Calculated properties

When orthorhombic-I HfO2 (space group Pbca) (+1.6% biaxial strain in the (001) plane, other dimensions held) is calculated with DFT (PBEsol), the mean NN distance is 2.096 Å, the shortest center-to-vertex distance in the O coordination polyhedron is 2.053 Å and the longest O–X distance (X = first-shell neighbor) is 2.222 Å.
When H2NiO2 (space group P-3m1) is calculated with rev-vdW-DF2, the V/N is 8 Å³ per atom. When H2NiO2 (P-3m1) is measured, the volume is 7.80 Å³/atom (293 K, diffraction).
We ran HSE06@PBE on K2CaC2O6 (space group R-3m) and found that its calculated energy gap is 6.5 eV.
We ran DFT-LDA on 1T-platinum diselenide (remark: without LO-TO splitting) and found that its highest optical phonon frequency at Γ is 222 1/cm.
When CdCrB3O7 (space group Cmme) is calculated with r2SCAN meta-GGA, the magnetic moment per atom is 0.0 μB/atom.
We ran DFT (PBE) on MnPtCuNi5 (space group Pmmm) and found that its magnetic moment per atom is 0.7 μB/atom.
We ran DFT (PBEsol) on ordered Mg0.5Zn0.5O (space group P-6m2) (-0.8% uniaxial strain parallel to [0001]) and found that its strain energy E_s is 0.420 meV per atom and its uniaxial stress (tension positive) is -1.362 GPa.
When Ba3CdF8 (space group Pm-3m) is calculated with DFT (PBEsol), the electron effective mass is 0.58 m_0.
When VPtSi (space group F-43m) is calculated with DFT-LDA, the density of states within about 0.2 eV of the Fermi energy is 0.883 states/eV per atom, the average Fermi velocity is 1.760 10⁵ m/s, the near-E_F spin polarization is 79.49 % and the highest spin moment of any atom is 0.822 Bohr magnetons.
We ran DFT-LDA on ScIn2AlN4 (space group C2/m) and found that its electron effective mass is 0.19 m_0.
When Ga2NAs (space group P3m1) is calculated with DFT (PBEsol), the V/N is 17 Å³ per atom.
When Ag2Cu2In3Sn (space group Pmm2) is calculated with DFT (PBE), the ΔH_f is 0.0 eV atom⁻¹.
We ran DFT (PBEsol) on Pd2In (space group P63/mmc) and found that its density of states within about 0.2 eV of the Fermi energy is 0.358 states/eV per atom.
We ran GW (G0W0 from PBE) on fluorite-type mercury(II) fluoride (under an applied pressure of 10 GPa) and found that its calculated energy gap is 2.7 eV.
When ordered WS0.75Se1.25 (space group Cm) is calculated with PBE+D3(BJ), the m_h* (harmonic average over directions) is 0.752 m_0.
We ran PBE+D3(BJ) on ordered SnS0.5Se1.5 (space group P3m1) ((0001) in-plane biaxial strain of +1%) and found that its V/N is 25 Å³ per atom.
We ran PET-OMat-S (machine-learned potential) on SbGaPAs (space group P3m1) and found that its V/N is 29 Å³ per atom.
We ran PET-MAD-S 1.6 (machine-learned potential) on Pb2GeGa5 (space group P3m1) and found that its V/N is 25 Å³ per atom.
When ordered CdS0.25Se0.75 (space group Pmmm) is calculated with optB86b-vdW (remark: doubtful), the density of states within about 0.2 eV of the Fermi energy is 0.155 states/eV per atom.
When Mg2Zn5O7 (space group R3m) (under an applied pressure of 8 GPa) is calculated with DFT-LDA, the calculated lowest direct bandgap is 1.041 eV.
When SnGeSi (space group P3m1) (-1.2% uniaxial strain along [0001]) is calculated with optB88-vdW, the density of states within about 0.2 eV of the Fermi energy is 0.050 states/eV per atom, the strain energy E_s is 1.291 meV per atom and the uniaxial stress (tension positive) is -1.296 GPa.
We ran HSEsol on TiSiC2 (space group Cm) (under an applied pressure of 6 GPa) and found that its calculated energy gap is 1.6 eV.
We ran r2SCAN meta-GGA on BeZn2S2Se (space group P3m1) and found that its electron effective mass is 0.21 m_0.
We ran r2SCAN meta-GGA on ScAlN2 (space group Cm) (+1.5% uniaxial strain along [001]) (remark: doubtful) and found that its m_h* (harmonic average over directions) is 2.132 m_0.
When rock-salt indium(III) nitride (space group Fm-3m) is calculated with LAK, the V/N is 13 Å³ per atom. When InN (P63mc) is measured, the volume is 15.39 Å³/atom (diffraction).
We ran AM05 on HfN (hafnium mononitride) (space group Fm-3m) (under an applied pressure of 9 GPa) and found that its density of states at the Fermi energy is 0.289 states/eV per atom and its average Fermi velocity is 11.41 10⁵ m/s.
When Pb2ZrSnO6 (space group R3m) is calculated with DFT (PBEsol) (remark: doubtful: it includes the strain energy of another functional's geometry), the total energy with respect to the P4/mmm structure is -45.09 meV per atom.
When BaNiSe2 (space group R-3m) is calculated with DFT (PBEsol), the V/N is 23 Å³ per atom.
When GeSi5N8 (space group I-4) is calculated with GLLB-SC, the calculated lowest direct bandgap is 5.992 eV.
We ran DFT (PBEsol) on BiCrO3 (bismuth chromite) (space group R32) and found that its ΔH_f is -1.4 eV atom⁻¹.
We ran PBE+D3(BJ) on InGaAl2O6 (space group Cm) and found that its m_h* (harmonic average over directions) is 3.569 m_0.
When NaBiSe2 (space group R-3m) is calculated with DFT (PBEsol), the V/N is 26 Å³ per atom.